Y3Ag4Al2 [C2/m] by DFT-LDA => theoretical band gap 0.00 eV
YNbSe4 [I41/a], under an applied pressure of 2 GPa by HSE06 hybrid DFT => theoretical band gap 1.10 eV
A15 Ti3Ir, uniaxially strained by -1% along [001] by DFT (PBEsol) => theoretical band gap 0.00 eV; vs experimental value: unstrained Ti3Ir (Pm-3n): band gap 0 eV (a metal, no gap)
Ga3Al3Sb2PAs3 [Cm], +3% uniaxial deformation along [100], cell otherwise fixed by PBEsol0 => theoretical band gap 2.12 eV
TlSiP [R3m] by BLYP => theoretical band gap 0.00 eV
CsMg3CdP3 [Pmm2] by DFT-LDA => theoretical band gap 1.18 eV
Cd3HgSe4 [Amm2] by r2SCANh => theoretical band gap 1.02 eV
K2SnHfSe4 [P2/m], P2/m chemical order, 46% hetero-pairs by B1WC => theoretical band gap 0.75 eV
RuPd2NiSi4 [Pm], uniaxially strained by +1% along [010] by sX-LDA => theoretical band gap 0.00 eV
AgScTe2 [I-42d] by HSEsol => theoretical band gap 2.14 eV
YSeCl [Pmmn], in the YSCl lattice by HSE06+D3 => theoretical band gap 3.03 eV
La2GaTe [R-3m] by r2SCAN meta-GGA => theoretical band gap 0.00 eV
Pb3P2Se6 [P-3] by SCAN0 => theoretical band gap 2.11 eV
Cd2NiC10N4O8H14Cl4 [P-1] by HSE06 hybrid DFT (remark: doubtful: two programs disagree under PBEsol) => theoretical band gap 3.87 eV
Zn7HgSe7Te [P3m1] by TM => theoretical band gap 0.42 eV
GaAl5As6 [Pmm2], +2.4% equibiaxial strain in (001) by HSE06@PBE => theoretical band gap 1.79 eV